Computed values

Ag2InGaSe4 (I-42m, #121) was studied in hybrid DFT (HSE06), where its volume equals 26.6 Å³/atom. FeNiCo2Ge8 (Immm, #71) was studied in hybrid DFT (HSE06), where its volume equals 16.5 Å³/atom. Within DFT-PBEsol, Y4S2TeSeH4 (C2/m, #12) is found to have a static permittivity of 15.8. As measured, CuInSe2 (I-42d) has a bulk modulus of 72 GPa (X-ray diffraction in a diamond anvil cell). CuInSe2 (R3m, #160) was studied in DFT-PBEsol, where its bulk modulus equals 60 GPa. Within DFT-PBEsol, Cs2PuBr3Cl3 (P1) is found to have a shear modulus (Hill average) of 4.93 GPa, a Young's modulus (Hill average) of 12.99 GPa, a highest zone-centre vibration of the computed cell of 268.5 cm⁻¹, a largest spin moment on one atom of 3.999 μB, an energy of mixing from Cs2PuCl6 and Cs2PuBr6 in the P-3m1 structure of 3.191 meV/atom and a Poisson's ratio (Hill average) of 0.317. Sr2Cu3Sn (R-3m, #166) was studied in DFT-PBEsol, where its density of states within about 0.2 eV of the Fermi level equals 0.480 states/eV per atom, its shear modulus (Hill average) equals 26.78 GPa, its Young's modulus (Hill average) equals 69.60 GPa, its elastic constant C11 equals 94.73 GPa, its elastic constant C12 equals 33.60 GPa and its elastic constant C13 equals 41.87 GPa. RuRhSn4 (I422, #97) was studied in DFT (r2SCAN), where its density equals 9.574 g/cm³, its mean distance to the nearest neighbour equals 2.796 Å, its mean distance from Ru to its 10 nearest neighbours equals 2.810 Å and its mean distance from Rh to its 10 nearest neighbours equals 2.810 Å. Within DFT (LDA), CsRb3Tl2In2Te4 (Pm, #6) is found to have a hole mass (harmonic mean over directions) of 0.729 m_e and an energy of mixing from Cs2TlInTe2 and Rb2TlInTe2 in the Pm structure of 0.369 meV/atom. InGa3BSb5 (R3m, #160) was studied in DFT (r2SCAN) (remark: without LO-TO splitting), where its top optical phonon equals 529 cm-1. Cu2ZnAsS4 (I-42m, #121) was studied in hybrid DFT (HSE06), where its energy of formation equals -0.34 eV/atom. LuPtGe3 (I4mm, #107) was studied in DFT-PBEsol (remark: without LO-TO splitting), where its top optical phonon equals 268 cm-1. Within vdW-DF-C09, Sn4S5Se3 (Pm, #6) (remark: doubtful: it includes the strain energy of another functional's geometry) is found to have an energy of formation of -0.51 eV/atom. Within DFT-PBEsol, KLi2Sb (Pmmn, #59) is found to have a lowest optical phonon at the zone centre (negative if imaginary) of 75.10 cm⁻¹. NaTlSe2 (R-3m, #166) (at the lattice parameters of NaTlS2) was studied in DFT-PBEsol, where its density of states within about 0.2 eV of the Fermi level equals 0.121 states/eV per atom. Cs3KSe2 (P-4m2) was studied in DFT (r2SCAN), where its energy of formation equals -1.26 eV/atom. LiZrPtIn (F-43m, #216) was studied in DFT-PBEsol, where its mean electron mass equals 1.42 m_e. K2NaZnF6 (Fm-3m, #225) was studied in rMS-RPBEl (remark: doubtful: the average over energy may be far from the value at the Fermi level itself, and can even change the other way), where its density of states within about 0.2 eV of the Fermi level equals 0.884 states/eV per atom. IrAg2Cu3 (P2/m, #10) was studied in hybrid DFT (HSE06), where its energy of formation equals 0.19 eV/atom. Ti2AgAl8 (P4/mmm, #123) was studied in PBEsol+SOC, where its density of states within about 0.4 eV of the Fermi level equals 0.420 states/eV per atom. Y4AsBiSb2 (Cmmm, #65) (-3.6% biaxial strain parallel to (001)) was studied in r²SCAN+SOC, where its density of states within about 0.2 eV of the Fermi level equals 0.139 states/eV per atom, its energy relative to the unstrained cell equals 33.57 meV/atom and its mean in-plane stress, positive in tension equals -5.462 GPa. wurtz-stannite Ag2CdSiS4 (-2.4% biaxial strain parallel to (010)) was studied in DFT-PBEsol (remark: without LO-TO splitting), where its top optical phonon equals 520 cm-1. BaCd2AuZn (I4mm) was studied in DFT (r2SCAN), where its calculated band gap equals 0.00 eV. Within DFT (r2SCAN), Zn2SnSiAsP3 (P1, #1) is found to have a mean electron mass of 0.40 m_e. BeZnTe2 (P-4m2, #115) (under uniaxial strain of +1.6% in the [110] direction, other dimensions fixed) was studied in hybrid DFT (HSE06), where its calculated smallest direct gap equals 2.823 eV.